VNiSi (F$\bar{4}$3m)
functional: PBE
remark: doubtful
density of states within about 0.4 eV of the Fermi level: 0.985 states/eV per atom
spin polarisation near the Fermi level: 69.91 %

wurtzite aluminum arsenide, Ge$_{Al}$, site fraction 1/24
functional: PBE
remark: doubtful: it includes the strain energy of another functional's geometry
substitution energy: 1.68 eV

WMoS$_{4}$ (Pm), two-dimensional structure, layer count 3
functional: optB88-vdW
theoretical band gap: 1.07 eV
experiment: WMoS4 (alloy, P63/mmc): band gap = 2.2 eV (1 layer, 300 K, scanning tunnelling spectroscopy)

In$_{3}$PSb$_{2}$ (P3m1), In$_{Sb}^{0}$ (site 1 of 2), 24-atom supercell
functional: PBE
density of states within about 0.4 eV of the Fermi level: 0.184 states/eV per atom

beta-InSe (P63/mmc), sheet, 3 layers
functional: rVV10
cleavage energy: 0.32 J/m²

Sr$_{2}$ZrTiO$_{6}$ (P4mm)
functional: PBE
volume: 13.6 Å³ per atom

LaFe2P2, (101) film, about 7 Å thick (on the ordered crystal's own axes), with Bi for the outermost P
functional: PBE
work function: 4.27 eV

TiMo$_{2}$TaS$_{8}$ (Pmm2), P$_{S}$ (next to 1 Mo and 2 Ti), site fraction 1/32
functional: PET-OMat-S (machine-learned potential)
remark: doubtful: it includes the strain energy of another functional's geometry
substitution energy: 1.51 eV